Formula, Symmetry, Case, experiment, Method, Remark, Result
Janus SnSSe, -, -, -, DFT (LDA), -, theoretical smallest direct gap 0.967 eV
Zr3Ti3Hg2, R32, -, -, DFT (LDA), without LO-TO splitting, top optical phonon 293 cm-1
1T-CrSe2, -, -, -, MACE-MPA-0 (machine-learned potential), doubtful: it includes the strain energy of another functional's geometry, energy of formation -0.45 eV/atom
Fe1 Ni2 Pd1, R3m, "uniaxial ε_[0001] = -3%, ε⊥ = 0", -, DFT-PBEsol, -, "density of states within about 0.2 eV of the Fermi level 1.197 states/eV per atom; mean Fermi velocity 2.630 10⁵ m/s; spin polarisation near the Fermi level -65.39 %; largest spin moment on one atom 2.649 μB; energy relative to the unstrained cell 13.94 meV/atom; uniaxial stress, positive in tension -12.67 GPa"
Cd3 Mn1 Te4, Pmm2, -, -, DFT-PBEsol, -, mean electron mass 0.13 m_e
pilsenite (Bi4Te3), R-3m, under biaxial strain of -3% in the (0001) plane, "unstrained Bi4Te3 (pilsenite, R-3m): a = 4.446, c = 41.94 Å (X-ray diffraction), density 8.45 g/cm³", DFT-PBE, -, lattice constant a 4.374 Å; lattice constant c 44.66 Å; density 8.206 g/cm³; mean distance to the nearest neighbour 3.101 Å; shortest distance from Te to its first shell of neighbours 3.082 Å; longest distance from Te to its first shell of neighbours 3.268 Å
Cd1 S2 Sn1, I4/mcm, -, -, DFT-PBE, doubtful: it relaxed to a cell whose proportions differ from the given one's by over 8%, density of states within about 0.4 eV of the Fermi level 0.292 states/eV per atom
In2 N4 Sc1 Y1, Pmm2, -, -, DFT-PBE, -, longest distance from Sc to its first shell of neighbours 2.373 Å
Ge1 Si3, P-4m2, -, -, DFT-PBE, -, theoretical band gap 0.39 eV
A-type Y2O3, P-3m1, under biaxial strain of +0.5% in the (0001) plane, unstrained Y2O3 (Ia-3): volume 14.87 Å³/atom (diffraction), DFT-PBE, -, volume 13.8 Å³/atom
Pt1 Si2 Ta1, Pmn21, -, -, DFT-PBEsol, -, volume 14.5 Å³/atom
Mg2CdSn5Se8, Pm, -, -, DFT (LDA), -, hole mass (harmonic mean over directions) 0.619 m_e
Al1 Ga2 In1 O6, Cm, -, -, DFT-PBE, -, density 5.347 g/cm³; mean distance to the nearest neighbour 1.882 Å; lattice constant a 11.55 Å; lattice constant b 3.166 Å; lattice constant c 6.767 Å; β of the conventional cell 108.8 °
Ba2TiSnO6, Pmm2, "+2% biaxial strain in the (001) plane, other dimensions held", -, rigid-ion Morse (force field), doubtful, "energy relative to the unstrained cell 11.37 meV/atom; mean in-plane stress, positive in tension 6.406 GPa"
Cr1 N2 Zr1, R-3m, -, -, MACE-MPA-0 (machine-learned potential), -, shear modulus (Hill average) 104.5 GPa; Young's modulus (Hill average) 271.0 GPa; elastic constant C11 362.7 GPa; elastic constant C12 154.4 GPa; elastic constant C13 158.4 GPa; elastic constant C33 331.6 GPa
O5 Ta2, Cmmm, "+1% biaxial strain parallel to (001), zero out-of-plane strain", -, DFT-PBEsol, -, mean distance to the nearest neighbour 1.950 Å; shortest distance from Ta to its first shell of neighbours 1.921 Å; longest distance from Ta to its first shell of neighbours 2.217 Å
Cl3 K2 Na1, P-3m1, -, -, DFT-PBEsol, -, static permittivity 5.7
In1 S1, -, two-dimensional structure, -, DFT-HSE06, -, ionization energy 6.89 eV
N1 W1, C2/m, -, -, DFT-PBEsol, -, shortest distance from W to another atom 2.065 Å
α-WO3, P4/ncc, under biaxial strain of -3% in the (100) plane, unstrained WO3 (P4/ncc): volume 13.74 Å³/atom (diffraction), DFT-PBE, -, volume 13.5 Å³/atom
Co3 Mo1, P-6m2, cell parameters taken from MoRu3, -, DFT-PBE, -, mean distance to the nearest neighbour 2.638 Å; mean distance from the Co site to its 12 nearest neighbours 2.706 Å
sulvanite Cu3NbS4, P-43m, -, -, DFT-r2SCAN, -, shear modulus (Hill average) 26.07 GPa; Young's modulus (Hill average) 64.84 GPa; elastic constant C11 97.13 GPa; elastic constant C12 14.62 GPa; elastic constant C44 19.01 GPa
Ge1 Si2, C2/m, -, -, MS2, -, theoretical smallest direct gap 1.490 eV
Al4 S1 Se2 Te1, P3m1, sheared by +0.75% between the [1-100] and [0001] axes, -, DFT (LDA), -, theoretical smallest direct gap 1.092 eV
S1 Se3 Sn2, P-6m2, -, -, r2SCAN+D3(BJ), -, energy of formation -0.17 eV/atom
O6 Sn1 Sr2 Zr1, P4/mmm, cell parameters taken from Ba2ZrSnO6, -, MACE-MPA-0 (machine-learned potential), without LO-TO splitting, top optical phonon 688 cm-1
Nb1 Re1 S2 Se2, P-6m2, -, -, rev-vdW-DF2, -, lattice constant a 3.348 Å; lattice constant c 12.26 Å; density 6.992 g/cm³; mean distance to the nearest neighbour 2.501 Å
Nb1 Pb2 Sb1 Te6, P-3m1, -, -, DFT-PBEsol, -, density 6.948 g/cm³; mean distance to the nearest neighbour 2.898 Å; lattice constant a 7.458 Å; lattice constant c 6.919 Å; mean distance from the Pb site to its 12 nearest neighbours 3.797 Å
Al1 In5 Pt3, P3m1, -, -, PW91, doubtful: it includes the strain energy of another functional's geometry, energy of formation -0.50 eV/atom
Ge3Si3N8, R-3m, -, -, HSE06@PBE, -, theoretical smallest direct gap 2.941 eV
Hf1 S2, -, "two-dimensional structure, biaxial in-plane strain ε = +0.75%", -, DFT-PBE, -, lowest optical phonon at the zone centre (negative if imaginary) 140.3 cm⁻¹
siderite (FeCO3), R-3c, -, "ordered moment 5 μB (calcite type, for Fe, neutron diffraction)", DFT-r2SCAN, not the ground state, largest spin moment on one atom 3.658 μB